Computed values

| crystal | symmetry | method | result | measured |
|---|---|---|---|---|
| Ag2CdGeTe3Se | Cm | HSE06 | calculated least direct gap 0.63 eV | - |
| tetragonal Ga1 In1 Te4 Zn1 | I-4 | r²SCANh | calculated least direct gap 1.93 eV; calculated band gap with spin-orbit coupling 1.65 eV; density 5.58 g/cm³; energy above competing phases 3 meV/atom | - |
| tetragonal Ga2 Ge1 Te1 | I-42d | HSE06+D3 | calculated least direct gap 1.27 eV; calculated band gap with spin-orbit coupling 1.09 eV; density 5.51 g/cm³; energy above competing phases -8 meV/atom | - |
| Ba4SrO5 | I4/m | HSE06 | calculated least direct gap 3.44 eV; calculated band gap with spin-orbit coupling 3.41 eV | - |
| orthorhombic As2 Se3 | Pnma | HSE06+D3 | calculated least direct gap 1.28 eV; density 5.62 g/cm³; energy above competing phases 23 meV/atom | As2 Se3 (amorphous, glass): density = 4.64 g/cm³; As2 Se3 (phase not stated): smallest direct gap = 2.2 eV (single crystal, optical absorption and photoconduction) |
| Cd3ZnSe4 | I-42m | HSE06 | calculated least direct gap 1.69 eV | - |
| K2LiVO4 | C2/m | HSE06 | calculated least direct gap 5.70 eV | - |
| monoclinic Ag2 S1 Sn1 Te3 Zn1 | Cm | HSE06+D3 | calculated least direct gap 0.58 eV; density 5.99 g/cm³; energy above competing phases 120 meV/atom | - |
| MgMnTe2 | R-3m | HSE06 | calculated least direct gap 1.40 eV | - |
| monoclinic Ba2 S3 | P21/c | r2SCAN | calculated least direct gap 2.34 eV | - |
| orthorhombic Ca1 O6 Pb1 Ti2 | Amm2 | r2SCAN | calculated least direct gap 2.74 eV | - |
| Mg2GaPN4 | Pmn21 | r2SCAN | calculated least direct gap 3.12 eV | - |
| rhombohedral In1 K1 O2 | R-3m | HSE06+D3 | calculated least direct gap 4.11 eV; calculated band gap with spin-orbit coupling 3.96 eV; density 5.53 g/cm³; energy above competing phases -139 meV/atom | - |
| orthorhombic Al1 In1 O4 Zn1 | Cmcm | HSE06 | calculated least direct gap 3.51 eV; calculated band gap with spin-orbit coupling 3.34 eV | - |
| cubic F1 Na3 Te1 | Pm-3m | HSE06 | calculated least direct gap 3.58 eV | - |
| cubic Gd3 O6 Y1 | Ia-3 | HSE06 | calculated least direct gap 5.32 eV | - |
| tetragonal Ag2 Hg1 Se4 Si1 | I-42m | HSE06 | calculated least direct gap 0.96 eV | - |
| Na2CdSnS4 | I-4 | HSE06 | calculated least direct gap 3.07 eV; density 3.11 g/cm³; energy above competing phases 0 meV/atom | - |
| cubic Al1 La3 O6 | Ia-3 | HSE06 | calculated least direct gap 2.69 eV; density 5.78 g/cm³; energy above competing phases 330 meV/atom | - |
| orthorhombic Ca1 O4 Sr3 | Imm2 | HSE06 | calculated least direct gap 4.07 eV | - |
| PbY2Te4 | C2/m | HSE06 | calculated least direct gap 1.65 eV | - |
| ZnH2Se2O8 | P21/c | HSE06 | calculated least direct gap 5.22 eV | - |
| Mg2TeSe | R3m | HSEsol | calculated least direct gap 2.55 eV; calculated band gap with spin-orbit coupling 2.26 eV; density 3.62 g/cm³ | - |
| orthorhombic Ag2 Ba1 S4 Sn1 | I222 | r²SCANh | calculated least direct gap 1.99 eV; calculated band gap with spin-orbit coupling 1.41 eV; density 4.91 g/cm³; energy above competing phases -53 meV/atom | band gap = 1.77 eV (powder, UV-Vis-NIR diffuse reflectance), density = 4.99 g/cm³ (orthorhombic, single crystal, X-ray density) |
| tetragonal double perovskite Sr2ZnWO6 | - | HSE06 | calculated least direct gap 4.73 eV; calculated band gap with spin-orbit coupling 4.51 eV | - |
| corundum-type Mg4Nb2O9 | - | HSE06 | calculated least direct gap 5.27 eV | - |
| Sc4O4SeS2 | Pc | HSE06 | calculated least direct gap 2.54 eV | - |
| RaSr2O3 | P-3m1 | HSE06 | calculated least direct gap 4.00 eV | - |
| monoclinic O4 Sn1 Zr1 | P2/c | HSE06 | calculated least direct gap 5.42 eV | - |
| rhombohedral Ba1 Nb2 O11 P2 | R-3c | HSE06 | calculated least direct gap 4.09 eV; density 4.13 g/cm³; energy above competing phases -4 meV/atom | Ba1 Nb2 O11 P2 (R-3m): band gap = 3.55 eV (powder, UV/Vis spectroscopy) |
| Ba4Nb2O9 | P-6 | HSE06 | calculated least direct gap 5.02 eV | - |
| triclinic MnH6C2P2O6 | P-1 | HSE06 | calculated least direct gap 5.88 eV | - |